C5H7Cl4N2Sb (P21/c): theory against experiment

Volume
- calculated, r2SCAN+rVV10: 13.88 Å³/atom
- expt.: 14.32 Å³/atom (200 K, diffraction)